Calculated properties

Formula  Space group  Case  Theory  Remark  Result  measured
Ru4Al3In9  P1  +2.4% biaxial strain in the (001) plane  r2SCAN+D3(BJ)-ATM  doubtful: the gap is so narrow that the bands may be crossed or inverted  computed band gap 0.1 eV  -
HfTaZn  Ima2  -  r2SCAN meta-GGA  -  electron-phonon coupling parameter 0.532; electronic mean free path at T = 300 K 3.091 nm  -
PbSi5  C2/m  -  HSE06 hybrid DFT  -  computed band gap 0.5 eV  -
LaNiBN  P4/nmm  -  DFT (PBEsol)  -  computed band gap 0.0 eV  band gap 0 eV (a metal, no gap)
MnGaF6  R-3  -  SCAN+rVV10  -  electronic DOS in a window of about ±0.2 eV centered on the Fermi energy 0.421 states/eV per atom; DOS spin polarization near E_F 100 %; largest on-site spin moment 3.746 Bohr magnetons  -
MnBi2  Pnnm  -  optB86b-vdW  not the ground state  magnetic moment 0.9 μ_B/atom  -
Hf2NbC2  R-3m  -  HSE06 hybrid DFT  without LO-TO splitting  top zone-centre optical mode 638 1/cm  -
Hf4AgCu  P4/mmm  -  TPSS  doubtful: it includes the strain energy of another functional's geometry  E_form -0.1 eV/atom  -
Cu2CdGeSe2Te2  Fmm2  -  optB86b-vdW  -  electronic DOS in a window of about ±0.2 eV centered on the Fermi energy 0.065 states/eV per atom  -
Li2Si  R-3m  -  DFT (PBEsol)  -  volume per atom 16 Å³ per atom  -
delafossite CuAlO2  R-3m  -  DFT-LDA  without LO-TO splitting  top zone-centre optical mode 775 1/cm  highest zone-centre phonon 767 cm⁻¹ (delafossite, powder, Raman spectroscopy)
Ca3MgC8  Immm  -  DFT (PBEsol)  -  volume per atom 16 Å³ per atom  -